| Crystal | Symmetry | Case | measured | Method | Volume [Å³/atom] |
|---|---|---|---|---|---|
| LaGeSi | No. 194 | - | - | LDA | 21.8 |
| B2AlPSb2 | No. 119 | - | - | GGA-PBEsol | 18.6 |
| Au2K | No. 191 | - | Au2K (P63/mmc): volume 22.34 Å³/atom (diffraction) | PET-MAD-S 1.6 (machine-learned potential) | 28.5 |
| Y4BiAs3 | Pm-3m | - | - | PET-OMAD-S (machine-learned potential) | 25.5 |
| cubic NbC | - | - | volume 11.16 Å³/atom (diffraction) | r²SCAN | 11.3 |
| Li4HCl3 | Pm-3m | - | - | PET-OMAD-S (machine-learned potential) | 15.0 |
| SnBa | No. 63 | - | volume 38.53 Å³/atom (diffraction) | GGA-PBE | 40.8 |
| Sn2CuAg | No. 164 | - | - | SevenNet-0 (machine-learned potential) | 21.6 |
| wurtzite BP | No. 186 | biaxially strained by -3.6% in the (11-20) plane | unstrained BP (F-43m): volume 11.68 Å³/atom (diffraction) | GFN1-xTB (tight binding) | 11.3 |
| rock-salt BaSe | No. 225 | external pressure of 2 GPa | BaSe (Fm-3m) at ambient pressure: volume 35.94 Å³/atom (diffraction) | GGA-PBEsol | 33.7 |
| W2RuCu | I4/mmm | - | - | GGA-PBE | 14.6 |
| fcc Ca | - | - | volume 43.93 Å³/atom (298 K, diffraction) | GGA-PBEsol | 40.6 |
| MgZnO2 | P-6m2 | - | - | GGA-PBEsol | 11.2 |
| MoWCSi | No. 156 | - | - | MACE-MPA-0 (machine-learned potential) | 12.5 |
| WGeC2 | No. 160 | - | - | GGA-PBEsol | 12.4 |
| face-centered cubic Pd | - | - | volume 14.75 Å³/atom (diffraction) | r2SCAN+rVV10 | 14.8 |
| B2NP | No. 156 | - | - | GGA-PBEsol | 8.7 |
| ScInN2 | P4/mmm | - | - | GGA-PBE | 12.2 |
| B2PSb | No. 160 | +3% strain applied along the [0001] axis | - | GGA-PBEsol | 15.0 |
| B2 AlCo | - | biaxially strained by -1% in the (001) plane | - | rVV10 | 11.6 |
| TaKO3 | No. 221 | external pressure of 20 GPa | TaKO3 (Pm-3m) at ambient pressure: volume 12.69 Å³/atom (298 K, diffraction) | LAK | 11.9 |
| alpha-quartz SiO2 | - | - | volume 13.03 Å³/atom (diffraction) | non-SCC DFTB (tight binding) | 12.3 |
| rock-salt CsF | - | - | volume 27.11 Å³/atom (diffraction) | PET-OMAD-S (machine-learned potential) | 26.3 |
| L12 Pd3Ti | - | +1.6% strain applied along the [001] axis | unstrained Pd3Ti (Pm-3m): volume 13.94 Å³/atom (diffraction) | r²SCAN | 14.8 |
| TiTaC2 | No. 123 | - | - | r²SCAN | 10.7 |
| 2H-SnS2 | - | biaxially strained by +2% in the (0001) plane | - | PBE+D3(BJ) | 23.0 |
| rock-salt SrS | No. 225 | external pressure of 8 GPa | SrS (Fm-3m) at ambient pressure: volume 27.14 Å³/atom (diffraction) | GGA-PBEsol | 23.6 |
| hexagonal close-packed Y | - | - | volume 33.01 Å³/atom (diffraction) | GGA-PBE | 32.8 |
| AlAu2Hf | No. 225 | - | - | LDA | 17.1 |
| In2Au | No. 225 | external pressure of 8 GPa | In2Au (Fm-3m) at ambient pressure: volume 22.91 Å³/atom (diffraction) | PET-OMat-S (machine-learned potential) | 22.2 |
| TaN | No. 189 | external pressure of 3 GPa | TaN (P-62m) at ambient pressure: volume 11.34 Å³/atom (diffraction) | r²SCAN | 11.3 |
| WSiC2 | No. 156 | - | - | WC | 11.6 |